How well do first-principles methods describe Ba2Ge (Pnma)?

Volume: calculated: r2SCAN+rVV10 38.06 Å³/atom; SevenNet-l3i5+D3(BJ) (machine-learned potential) 38.76 Å³/atom; PET-MAD-S 1.6 (machine-learned potential) 38.86 Å³/atom; GGA-PBE 39.87 Å³/atom; r²SCAN 39.04 Å³/atom; HSE 39.33 Å³/atom; PET-OMAD-S (machine-learned potential) 36.78 Å³/atom | experiment: 38.42 Å³/atom (diffraction)